First-principles data

Task: estimate the PBE+D3(BJ) result for In5Ga3Te3Se5 (Cm) (-1% uniaxial strain along [010]).
Answer: lattice parameter along the a axis 34.02 Å, b-axis length 4.008 Å, unit-cell edge length c 7.058 Å, ρ_calc 5.495 g/cc, mean nearest-neighbour (NN) spacing 2.612 Å and distance from tellurium to the closest atom in its first coordination shell 2.663 Å

Q: What does HSE06@PBE give for scheelite hafnium germanate (+3% biaxial strain in the (001) plane)?
A: The theoretical band gap E_g is 5.6 eV.

Task: estimate the modified Tersoff (force field) result for silicon (No. 12) (+1.6% biaxial strain in the (001) plane).
Answer: lowest zone-centre optic mode frequency (negative when imaginary) 82.16 cm⁻¹

Task: estimate the DFT-PBE result for B3BaLiS6 (No. 9) (+3% biaxial strain in the (001) plane).
Answer: lattice parameter along the a axis 15.66 Å, b-axis length 9.170 Å, unit-cell edge length c 8.419 Å, ρ_calc 2.342 g/cc, mean nearest-neighbour (NN) spacing 1.998 Å and distance from boron to the closest atom in its first coordination shell 1.787 Å
Experiment gives B3BaLiS6 (Cc) a = 15.116, b = 8.824, c = 8.179 Å (diffraction, on the paper's own axes).

Task: estimate the DFT-PBEsol result for AlInP6Sc3Y (No. 25).
Answer: enthalpy of formation -1.0 eV/atom

Task: estimate the DFT-PBE result for YSc2N3 (Immm).
Answer: bulk modulus 181 GPa

Q: What does PBE+D3(BJ) give for Br2Fe2O5Sr3 (No. 139) (+1.5% uniaxial strain along [001])?
A: The net magnetization is 0.6 μ_B/atom.

Task: estimate the DFT-PBE result for titanium nitride (-1% uniaxial strain along [001]).
Answer: electronic DOS g(E_F) 0.405 states/eV per atom and mean Fermi velocity ⟨v_F⟩ 7.340 10⁵ m/s

Task: estimate the DFT-PBE result for delafossite CoO2Pd (No. 166) (+2% biaxial strain in the (0001) plane).
Answer: mean Fermi velocity ⟨v_F⟩ 5.344 10⁵ m/s

Task: estimate the TPSS result for InN2Y (No. 166).
Answer: volume 14 Å³/atom

Task: estimate the DFT-PBEsol result for BInNSb (No. 156).
Answer: c33 228.5 GPa, c44 28.81 GPa, ν_H 0.297, aggregate compressional wave velocity V_P 4.982 km/s, polycrystalline transverse sound velocity 2.679 km/s and θ_D^el 345.3 K

Q: What does DFT-PBEsol give for an ultrathin sheet of indium monosulfide (on the lattice of InSe)?
A: The theoretical band gap E_g is 1.2 eV.

Q: What does DFT-PBEsol give for K4P2Zn (No. 20)?
A: The theoretical lowest direct band-gap energy E_dir is 1.186 eV.

Task: estimate the DFT-PBE result for Au2In3Pd (No. 65) (remark: doubtful).
Answer: electronic DOS in a window of about ±0.4 eV centered on the Fermi energy 0.376 states/eV per atom

Task: estimate the DFT-PBEsol result for Mo2Zr Laves phase (+0.8% uniaxial strain along [110]).
Answer: volume 18 Å³/atom
In the lab, unstrained Mo2Zr (Fd-3m) shows a volume of 18.36 Å³/atom (diffraction).

Task: estimate the DFT-PBEsol result for Ca2ClP (No. 156).
Answer: bulk modulus 39 GPa